- orthorhombic AlSiTi (Cmcm, #63): DFT-r2SCAN shear modulus of elasticity 99 GPa, tensile modulus 236 GPa
- cubic MnRh2Zn (Fm-3m, #225): DFT-r2SCAN formation energy from the elements -0.46 eV/atom
- Rb3MnFeSe4 (Cmm2): DFT-HSE06 calculated bandgap energy 2.07 eV
- orthorhombic BaMnO2 (Ima2, #46): DFT-r2SCAN maximum local moment m_max 3.77 μ_B, magnetisation μ0M 0.00 T, energy advantage of parallel spin alignment over the best alternative arrangement -131 meV per magnetic atom
- orthorhombic CuLi5Te3 (Imm2, #44): DFT-r2SCAN formation energy from the elements -0.97 eV/atom
- orthorhombic FeNi4Y (Cmmm, #65): DFT-PBEsol maximum local moment m_max 2.52 μ_B, magnetisation μ0M 0.57 T, spin polarization ratio at the Fermi energy (absolute value) 41 %, energy advantage of parallel spin alignment over the best alternative arrangement 99 meV per magnetic atom [expt.: FeNi4Y (alloy, P6/mmm): saturation moment per atom 0.6667 μB (4 K, magnetometry up to 21 kOe)]
- rhombohedral Cl3LiMn (R3c, #161): r2SCAN+U energy of the lowest non-altermagnetic order relative to the lowest altermagnetic order 8.1 meV per magnetic atom
- cubic H3MgNi (Pm-3m, #221): DFT-r2SCAN calculated bandgap energy 0.00 eV
- monoclinic BN5Sr2 (C2/m, #12): DFT-r2SCAN formation energy from the elements -0.80 eV/atom
- orthorhombic IrSiV (Pnma, #62): DFT-r2SCAN maximum local moment m_max 1.80 μ_B, magnetisation μ0M 0.00 T, spin polarization ratio at the Fermi energy (absolute value) 0.0 %, energy advantage of parallel spin alignment over the best alternative arrangement -110 meV per magnetic atom
- orthorhombic lutetium monosilicide (Pnma, #62): DFT-r2SCAN magnetic moment 0.00 μB per atom
- triclinic Be3H7Rb (P1, #1): r2SCAN+rVV10 magnetic moment 0.00 μB per atom
- trigonal magnesium nitride (P-3m1, #164): DFT-HSE06 calculated minimum direct band gap 2.85 eV [expt.: Mg3N2 (anti-bixbyite, Ia-3): band gap 2.8 eV]
- orthorhombic B2OsSc (Pnma, #62): DFT-r2SCAN shear modulus of elasticity 139 GPa, tensile modulus 350 GPa
- cubic FeGaOsRu (F-43m, #216): DFT-r2SCAN maximum local moment m_max 3.04 μ_B, magnetisation μ0M 0.00 T, spin polarization ratio at the Fermi energy (absolute value) 0.0 %, energy advantage of parallel spin alignment over the best alternative arrangement -34.3 meV per magnetic atom
- cubic Au2CaMg (Fm-3m, #225): DFT-r2SCAN bulk modulus K 68 GPa